We ran PET-OMAD-S (machine-learned potential) on cubic Be3ZnSe4 (space group P-43m, #215) and found that its bulk elastic modulus is 72 GPa. We ran PBEsol on rhombohedral SnCdSe2 (space group R-3m, #166) and found that its bulk elastic modulus is 63 GPa. We ran PBEsol on rhombohedral SrHgO2 (space group R-3m, #166) (biaxially strained by +1.5% in the (0001) plane) and found that its bulk elastic modulus is 57 GPa. When hexagonal CaZn5 (space group P6/mmm, #191) is calculated with PBEsol, the bulk elastic modulus is 73 GPa. When orthorhombic ZrScCo4Si4 (space group Cmmm, #65) is calculated with PBEsol, the bulk elastic modulus is 186 GPa. We ran PBEsol on cubic RhCuAl2 (space group Fm-3m, #225) and found that its bulk elastic modulus is 170 GPa. When monoclinic ZrO2 (space group P21/c) is calculated with PBEsol, the bulk elastic modulus is 180 GPa. In experiments on it, the bulk modulus is 187 GPa (single crystal, average of single-crystal elastic constants from Brillouin scattering). We ran SevenNet-0 (machine-learned potential) on InBN2 (space group P-4m2) and found that its bulk elastic modulus is 171 GPa. We ran PBEsol on defect chalcopyrite ZnGa2Te4 (space group I-4) and found that its bulk elastic modulus is 35 GPa. When ZnGa2Te4 (alloy, I-42m) is measured, the bulk modulus is 39.8 GPa (295 K, diamond-anvil X-ray diffraction to 12.1 GPa). We ran PBEsol on trigonal HfMoC (space group P3m1, #156) and found that its bulk elastic modulus is 222 GPa. We ran PBEsol on cubic LuTiRu2 (space group Fm-3m, #225) and found that its bulk elastic modulus is 183 GPa. We ran PBEsol on InGaN2 (space group P3m1) (-1.2% biaxial strain in the (0001) plane) and found that its bulk elastic modulus is 166 GPa. We ran GFN1-xTB (tight binding) on tetragonal GaAl2P2As (space group I-4m2, #119) and found that its bulk elastic modulus is 68 GPa. We ran PBEsol on cubic ordered ZnSe0.25S0.75 (space group P-43m, #215) and found that its bulk elastic modulus is 75 GPa. We ran PBE on chalcopyrite zinc tin arsenide and found that its bulk elastic modulus is 54 GPa. When tetragonal K2HgO2 (space group I4/mmm, #139) is calculated with PET-OMAD-S (machine-learned potential), the bulk elastic modulus is 31 GPa. We ran PET-OMAD-S (machine-learned potential) on tetragonal TiSi2C3 (space group I-4m2, #119) and found that its bulk elastic modulus is 193 GPa. When AlB2-type titanium diboride (space group P6/mmm, #191) is calculated with PBEsol, the bulk elastic modulus is 266 GPa. Measurements on TiB2 (P6/mmm) find a bulk modulus of 237 GPa. We ran PBEsol on cubic SrF2 (space group Fm-3m) and found that its bulk elastic modulus is 74 GPa. Measurements on it find a bulk modulus of 70 GPa (fluorite). We ran PBEsol on beta-magnesium silicide (+1.5% [001] uniaxial strain) and found that its bulk elastic modulus is 54 GPa. Measurements on unstrained Mg2Si (Fm-3m) find a bulk modulus of 55 GPa (Voigt average from measured stiffnesses). When trigonal magnesium germanium nitride (space group P3m1, #156) (biaxially strained by -1.5% in the (0001) plane) is calculated with PBEsol, the bulk elastic modulus is 152 GPa. When Nb4Ru2CN (space group P-3m1) is calculated with r2SCAN, the bulk elastic modulus is 255 GPa. When AlB2-type niobium diboride is calculated with PET-OMAD-S (machine-learned potential), the bulk elastic modulus is 253 GPa. We ran PET-OMAD-S (machine-learned potential) on HfTi3N4 (space group Pm-3m) and found that its bulk elastic modulus is 247 GPa. When tetragonal HfTaNb2C4 (space group P4/mmm, #123) is calculated with r2SCAN, the bulk elastic modulus is 303 GPa. When cubic Y3TiN4 (space group Pm-3m, #221) is calculated with PBEsol, the bulk elastic modulus is 190 GPa. We ran PET-OMAD-S (machine-learned potential) on ScAuGe (space group F-43m) and found that its bulk elastic modulus is 109 GPa. We ran PET-OMAD-S (machine-learned potential) on B1 tantalum carbide and found that its bulk elastic modulus is 307 GPa. In experiments on it, the bulk modulus is 330 GPa. When tetragonal BGaP2 (space group P-4m2, #115) is calculated with PBEsol, the bulk elastic modulus is 117 GPa. We ran PBEsol on FeSi-type PtAl and found that its bulk elastic modulus is 204 GPa. When WMo3N4 (space group P-6m2) is calculated with r2SCAN, the bulk elastic modulus is 373 GPa. We ran LDA on Hg2ZnTe3 (space group I-4m2) and found that its bulk elastic modulus is 50 GPa.